Computed values

Calculations on monoclinic ZnBeTe<sub>2</sub> in Cm with r2SCAN+rVV10 yield a computed electronic band gap of 2.11 eV. Calculations on triclinic BaMn<sub>2</sub>(P<sub>2</sub>O<sub>7</sub>)<sub>2</sub> in P-1 with HSE06 yield a computed electronic band gap of 3.13 eV. With HSE06, we obtain for cubic RbPu<sub>3</sub>Br<sub>8</sub> in Pm-3m a computed electronic band gap of 0.00 eV. With r2SCAN+rVV10, we obtain for C14H12BrNO2 in Pc a computed electronic band gap of 2.26 eV. With r²SCAN, we obtain for rhombohedral Ba<sub>2</sub>TiO<sub>3</sub>(TeO<sub>3</sub>) in R3 a computed electronic band gap of 2.71 eV. With r2SCAN+U, we obtain for RbSrNpCl6 in P-31c a computed electronic band gap of 2.92 eV. Calculations on cubic Pr<sub>3</sub>Au<sub>3</sub>Sb<sub>4</sub> in I-43d with HSE06 (remark: 4f levels left out) yield a computed electronic band gap of 0.86 eV. Calculations on tetragonal Rb<sub>5</sub>AuI<sub>4</sub> in I4/mmm with HSE06 yield a computed electronic band gap of 3.52 eV. With HSE06, we obtain for trigonal LaRhPdSn in P-3m1 a computed electronic band gap of 0.00 eV. With HSE06, we obtain for monoclinic SrEu(CN<sub>2</sub>)I<sub>2</sub> in Cm a computed electronic band gap of 3.20 eV. Calculations on TlNO2 in P3121 with HSE06 yield a computed electronic band gap of 2.96 eV. With HSE06, we obtain for cubic Sr<sub>5</sub>Ir<sub>6</sub>O<sub>18</sub> in Im-3 a computed electronic band gap of 0.00 eV. With HSE06, we obtain for trigonal Ge<sub>3</sub>Te<sub>2</sub>Se in P-3m1 a computed electronic band gap of 0.42 eV. Calculations on rhombohedral MgNiGa<sub>4</sub>O<sub>8</sub> in R3m with HSE06 yield a computed electronic band gap of 3.28 eV. With HSE06, we obtain for tetragonal Cs<sub>2</sub>TeI<sub>2</sub>Br<sub>4</sub> in I4/mmm a computed electronic band gap of 1.93 eV. Measurements on Cs2TeI2Br4 (alloy, Fm-3m) find a band gap of 1.73 eV (300 K, UV-vis absorption). Calculations on tetragonal AgCuCdSiS<sub>4</sub> in I-4 with HSE06 yield a computed electronic band gap of 2.12 eV.